Calculated properties

When delafossite AgAlO2 (R-3m) (+1.5% shear strain between [0001] and [11-20]) is calculated with PBEsol (remark: without LO-TO splitting), the maximum zone-center phonon frequency (no LO-TO splitting) is 693 cm^-1. In the lab, unstrained AgAlO2 (3-layer polytype, R-3m) shows a highest zone-centre phonon of 711 cm⁻¹ (powder, Raman).